First-principles data

Compound, Symmetry, Functional, Remark, Theoretical bandgap [eV], experiment
barium calcium germanide (BaCaGe), No. 62, DFT (r2SCAN), -, 0.47, -
magnesium vanadium oxide (Mg2VO4), No. 141, r2SCANh, -, 1.56, -
TiSe3, P21/m, optB86b-vdW, -, 0.00, -
BaIn2Te2S2, No. 66, G0W0 with spin-orbit coupling, -, 2.94, -
intermetallic Ti2Ni3Zn, No. 164, DFT (r2SCAN), -, 0.00, -
B8O, No. 8, DFT (r2SCAN), -, 2.45, -
calcium zirconium oxide (Ca2ZrO4), No. 55, hybrid DFT (HSE06), -, 5.47, -
sodium copper hafnium selenide (NaCuHfSe3), No. 62, hybrid DFT (HSE06), -, 1.13, "NaCuHfSe3 (P21/m): band gap = 1.3 eV (powder, diffuse reflectance)"
yttrium nickel manganese oxide (Y4NiMn3O12), No. 2, hybrid DFT (HSE06), -, 1.44, -
PbPr2Si2S8, No. 9, DD-RSH-CAM, 4f levels left out, 3.57, -
calcium tin germanide (Ca2SnGe2), No. 127, r2SCAN+rVV10, -, 0.00, -
TiPt8, I4/mmm, DFT (r2SCAN), -, 0.00, -
In5P3S3, No. 8, hybrid DFT (HSE06), -, 1.81, -
intermetallic SmTl, No. 123, r2SCAN+rVV10, 4f levels left out, 0.00, -
lead titanium oxide (Pb15TiO17), No. 25, G0W0 with spin-orbit coupling, -, 2.07, -
zircon-type scandium(III) phosphate, No. 141, DFT (r2SCAN), -, 5.19, band gap = 7.2 eV
intermetallic La2NiCu3, No. 44, DFT (r2SCAN), -, 0.00, -
Ag2HgSiSeS3, No. 8, GW (G₀W₀@r2SCAN), -, 1.45, -
silver indium iodide (AgInI4), No. 13, hybrid DFT (HSE06), -, 1.13, -
KPrSiS4, No. 4, GW (G₀W₀@HSE06), 4f levels left out, 4.78, -
FeNbO4 (ferric niobate), No. 12, r2SCAN+U, -, 2.71, "FeNbO4 (alloy, Pbcn): band gap = 2.08 eV (photoelectrochemical spectral response)"
Ca4Al6O12S, No. 217, hybrid DFT (HSE06), -, 4.95, -
scandium gallium oxide (Sc3GaO6), No. 148, GW (G₀W₀@HSE06), -, 7.58, -
CoRh2O4, Fd-3m, hybrid DFT (HSE06), -, 2.74, -